Simulation summary

[DFT (PBEsol)] dititanium nitride [P-31m, No. 162]: calculated band gap = 0.00 eV
[AM05] chalcopyrite MgSiAs2 [I-42d]: calculated band gap = 1.31 eV [lab value: band gap = 1.83 eV]
[evGW0@PBEsol] SrMg2Ti2O7 [Imm2, No. 44], at 12 GPa: calculated band gap = 4.45 eV
[hybrid DFT (HSE06)] HfMo2SiC4 [P3m1, No. 156], on the lattice of TiMo2SiC4: calculated band gap = 0.00 eV
[DD-PBE0] Cs6OPo2 [P-3m1, No. 164]: calculated band gap = 2.76 eV
[hybrid DFT (HSE06)] PbCdO2 [Pnma, No. 62], at 8 GPa: calculated band gap = 2.12 eV
[PBEsol+DMFT] Ni6Zn2C [Fm-3m, No. 225]: calculated band gap = 0.00 eV
[TASK] BeZnSe2 [P3m1], -4.5% uniaxial strain along [0001], other dimensions held: calculated band gap = 4.02 eV
[HSE12s] Mg2Al2Se5 [P-3m1]: calculated band gap = 2.26 eV
[DFT (LDA)] Sc3In3GaN7 [R3m, No. 160], +1% biaxial strain in the (0001) plane: calculated band gap = 0.50 eV
[DFT (PBEsol)] SrIrF6 [R-3]: calculated band gap = 0.00 eV
[DD-r²SCANH] Ag2GaAlO4 [I-4, No. 82]: calculated band gap = 2.94 eV
[AM05] AuCuZn2 [Pmmn]: calculated band gap = 0.00 eV
[MS1] Na3Ba3AsSb2 [P-62m, No. 189]: calculated band gap = 0.99 eV
[hybrid DFT (HSE06)] TiIrCoAl [F-43m, No. 216], at 16 GPa: calculated band gap = 0.00 eV
[hybrid DFT (HSE06)] V2MoMn [P4/mmm]: calculated band gap = 0.00 eV
[hybrid DFT (HSE06)] Ba3SeTe2 [P-3m1, No. 164]: calculated band gap = 2.29 eV
[hybrid DFT (HSE06)] TaMoW6 [P4/mmm, No. 123]: calculated band gap = 0.00 eV
[hybrid DFT (HSE06)] ordered Ba0.5Ca0.5Se [P63/mmc, No. 194]: calculated band gap = 2.63 eV
[PBE0] cubic perovskite CsCaBr3 [Pm-3m], +1% uniaxial strain along [001]: calculated band gap = 6.37 eV
[PBEsol+D3(BJ)] InGaAlP3 [Pmm2, No. 25], on the lattice of InGaAlAs3: calculated band gap = 0.80 eV
[HSE06+D3(BJ)] GaSe2 [P-1]: calculated band gap = 1.35 eV
[r²SCAN+rVV10] CdI2-type vanadium diiodide, -3% uniaxial strain along [1-100]: calculated band gap = 1.89 eV
[ωB97X] ordered K2S0.5Se0.5 [R-3m, No. 166]: calculated band gap = 7.22 eV
[OFR2] Ta3NbNi2 [Fmm2]: calculated band gap = 0.00 eV
[HSE12s] BeMg3Te4 [P-43m, No. 215]: calculated band gap = 3.23 eV
[hybrid DFT (HSE06)] LaSc2N [R-3m], on the lattice of YSc2N: calculated band gap = 0.00 eV
[HSEsol] Ga4N3As [Pmm2, No. 25]: calculated band gap = 0.00 eV
[HLE17] Cs2HgGeSe4 [I-42m]: calculated band gap = 2.15 eV
[SCAN] Si7C [P-4m2]: calculated band gap = 0.00 eV
[HISS+SOC] Al8P4As3Sb [P3m1, No. 156]: calculated band gap = 0.96 eV
[hybrid DFT (HSE06)] Cd4BeS5 [I-4m2]: calculated band gap = 2.38 eV